CdAg2SiSeS3 (#8) by r2SCAN meta-GGA → n (E ∥ b) 2.452, refractive index for light polarized at θ = 50° from z and φ = 180° from x 2.482, refractive index for light polarized at θ = 40° from z and φ = 0° from x 2.515
Al2Y6SiS14 (#143) by r2SCAN meta-GGA → refractive index n⊥ for polarisation normal to c 2.527, refractive index for light polarized along the c axis 2.501
NdKGeS4 (#4) by r²SCAN and r²SCAN+rVV10 → refractive index for light polarized at θ = 3° from z and φ = 0° from x 1.962, n (E ∥ b) 2.192, refractive index for light polarized at θ = 87° from z and φ = 180° from x 2.248
AlZnSbTe (#160) by r2SCAN meta-GGA → refractive index n⊥ for polarisation normal to c 2.993, refractive index for light polarized along the c axis 3.024
PbSrGeO4 (#19) by r2SCAN meta-GGA → refractive index for light polarized along the a axis 1.971, n (E ∥ b) 2.001, refractive index for light polarized along the c axis 2.008
bismuth indium sulfide BiInS3 (#40) by r2SCAN meta-GGA → refractive index for light polarized along the a axis 3.047, n (E ∥ b) 2.518, refractive index for light polarized along the c axis 2.906
Ca4AsNSe (I4mm) by r2SCAN meta-GGA → refractive index n⊥ for polarisation normal to c 2.575, refractive index for light polarized along the c axis 2.481
Ca2ZnAsP (Cmc21) by r2SCAN meta-GGA → refractive index for light polarized along the a axis 2.982, n (E ∥ b) 2.943, refractive index for light polarized along the c axis 2.974
51R-carborundum by r2SCAN meta-GGA → refractive index n⊥ for polarisation normal to c 2.557, refractive index for light polarized along the c axis 2.604 [experiment: SiC (4-layer polytype, P63mc): refractive index 2.6041 (along c, 300 K, Cauchy fit); SiC (hexagonal moissanite, P63mc): refractive index 2.648 (single crystal, at 589 nm, in the basal plane)]
BaSi2O2N2 (#36) by r2SCAN meta-GGA → refractive index for light polarized along the a axis 1.876, n (E ∥ b) 1.882, refractive index for light polarized along the c axis 1.925
huntite-type yttrium gallium borate (#155) by r2SCAN meta-GGA → refractive index n⊥ for polarisation normal to c 1.851, refractive index for light polarized along the c axis 1.769
Ca2Rb2Si3O9 (#7) by r2SCAN meta-GGA → n (E ∥ b) 1.573, refractive index for light polarized at θ = 22° from z and φ = 0° from x 1.580, refractive index for light polarized at θ = 68° from z and φ = 180° from x 1.584
barium silver indium fluoride BaAgInF6 (#149) by r2SCAN meta-GGA → refractive index n⊥ for polarisation normal to c 1.506, refractive index for light polarized along the c axis 1.470
magnesium cadmium zinc selenide Mg2CdZnSe4 (#121) by r²SCAN and r²SCAN+rVV10 → refractive index n⊥ for polarisation normal to c 2.295, refractive index for light polarized along the c axis 2.259
copper tungsten selenide (#111) by r2SCAN meta-GGA → refractive index n⊥ for polarisation normal to c 2.706, refractive index for light polarized along the c axis 2.295
InGe2NbO8 (#119) by r2SCAN meta-GGA → refractive index n⊥ for polarisation normal to c 2.092, refractive index for light polarized along the c axis 2.212
strontium yttrium cobalt oxide SrYCoO4 (#107) by r2SCAN meta-GGA → refractive index n⊥ for polarisation normal to c 2.453, refractive index for light polarized along the c axis 2.333
barium calcium aluminum oxide BaCaAl4O8 (#44) by r2SCAN meta-GGA → refractive index for light polarized along the a axis 1.701, n (E ∥ b) 1.718, refractive index for light polarized along the c axis 1.701
ScNaAs2O7 (#5) by r2SCAN meta-GGA → n (E ∥ b) 1.756, refractive index for light polarized at θ = 27° from z and φ = 0° from x 1.771, refractive index for light polarized at θ = 63° from z and φ = 180° from x 1.784
PdLaSbO6 (#149) by r2SCAN meta-GGA → refractive index n⊥ for polarisation normal to c 2.313, refractive index for light polarized along the c axis 2.044
Ga7BN8 (#8) by r2SCAN meta-GGA → refractive index for light polarized at θ = 5° from z and φ = 180° from x 2.322, n (E ∥ b) 2.327, refractive index for light polarized at θ = 85° from z and φ = 0° from x 2.348
KZnB3H12 (#146) by r2SCAN meta-GGA → refractive index n⊥ for polarisation normal to c 1.528, refractive index for light polarized along the c axis 1.446
HfTi2Pd4Sb4 (I-42m) by r2SCAN meta-GGA → refractive index n⊥ for polarisation normal to c 4.392, refractive index for light polarized along the c axis 4.383
β-cadmium diphosphide (#96) by r2SCAN meta-GGA → refractive index n⊥ for polarisation normal to c 3.011, refractive index for light polarized along the c axis 2.915 [experiment: refractive index 3.422 (single crystal, at 632.8 nm, in the basal plane, 293 K), refractive index 3.281 (single crystal, at 632.8 nm, along c, 293 K)]
GeB4O7 (#31) by r2SCAN meta-GGA → refractive index for light polarized along the a axis 1.894, n (E ∥ b) 1.887, refractive index for light polarized along the c axis 1.847
silver copper aluminum telluride AgCuAl2Te4 (#121) by r²SCAN and r²SCAN+rVV10 → refractive index n⊥ for polarisation normal to c 2.835, refractive index for light polarized along the c axis 2.904
mercurous tellurite (#28) by r2SCAN meta-GGA → refractive index for light polarized along the a axis 2.234, n (E ∥ b) 2.226, refractive index for light polarized along the c axis 2.237
magnesium indium gallium selenide MgInGaSe4 (#82) by r2SCAN meta-GGA → refractive index n⊥ for polarisation normal to c 2.449, refractive index for light polarized along the c axis 2.493
In2ZnSe3S (#1) by r2SCAN meta-GGA → refractive index for light polarized at θ = 56° from z and φ = −137° from x 2.536, refractive index for light polarized at θ = 35° from z and φ = 57° from x 2.568, refractive index for light polarized at θ = 83° from z and φ = −43° from x 2.576
CdBeSe2 (Pna21) by r2SCAN meta-GGA → refractive index for light polarized along the a axis 2.423, n (E ∥ b) 2.490, refractive index for light polarized along the c axis 2.483
As2TeSe2 (#160) by r²SCAN and r²SCAN+rVV10 → refractive index n⊥ for polarisation normal to c 6.183, refractive index for light polarized along the c axis 4.232
SrGeOSe2 (P212121) by r2SCAN meta-GGA → refractive index for light polarized along the a axis 2.044, n (E ∥ b) 2.224, refractive index for light polarized along the c axis 2.168